Calculated properties

ZrTiSe4 (zirconium titanium selenide) [Cmmm] / DFT (PBE) (remark: doubtful: it includes the strain energy of another functional's geometry) / formation energy per atom -1.06 eV atom⁻¹
C49 TiSi2 [Cmcm] / DFT (r2SCAN) / formation energy per atom -0.55 eV atom⁻¹ [experiment: TiSi2 (Fddd): formation enthalpy = -170 kJ/mol (give or take 0.029, by high-temperature calorimetry)]
CoNi2Si6 [Immm] / r2SCAN+rVV10 / formation energy per atom -0.43 eV atom⁻¹
Y4NiPt3Sb4 [P-43m] / r2SCAN+rVV10 / formation energy per atom -1.26 eV atom⁻¹
Bi2TeSe2 [C2/m] / PBE+D3(BJ) / formation energy per atom -0.34 eV atom⁻¹ [experiment: Bi2TeSe2 (R-3m): formation enthalpy = -128 kJ/mol]
Hf2N2ClBr [R3m], ultrathin sheet, 1 layer / DFT (LDA) / formation energy per atom -2.33 eV atom⁻¹
WMoGeSi3 [Amm2] / vdW-DF-cx (remark: doubtful: it includes the strain energy of another functional's geometry) / formation energy per atom -0.35 eV atom⁻¹
TlPbI3 (thallium lead iodide) [Cmcm] / DFT (PBE) / formation energy per atom -0.78 eV atom⁻¹
Sn2SeTe [R-3m] / SevenNet-0 (machine-learned potential) / formation energy per atom -0.38 eV atom⁻¹
ThHfPd6 [P63/mmc] / MACE-MPA-0 (machine-learned potential) / formation energy per atom -0.87 eV atom⁻¹
TiSnSe4 (titanium tin selenide) [P2/m], ultrathin sheet, 1 layer / PBE+D3(BJ) / formation energy per atom -0.58 eV atom⁻¹
KNa2AsO4 [I-42m] / DFT (r2SCAN) / formation energy per atom -1.89 eV atom⁻¹